Calculated properties

| Crystal | Symmetry | experimental value | Theory | Cell volume per atom [Å³ per atom] |
|---|---|---|---|---|
| zirconia | #12 | ZrO2 (P21/c): volume 11.70 Å³/atom (diffraction) | MACE-MPA-0 (machine-learned potential) | 15.4 |
| rutile zinc fluoride | #136 | volume 11.56 Å³/atom (diffraction) | DFT-PBEsol | 11.7 |
| Al2Ga4N3P2Sb | #6 | - | DFT-PBEsol | 16.4 |
| ordered Sc0.6In0.4N | #139 | - | DFT (r2SCAN) | 12.0 |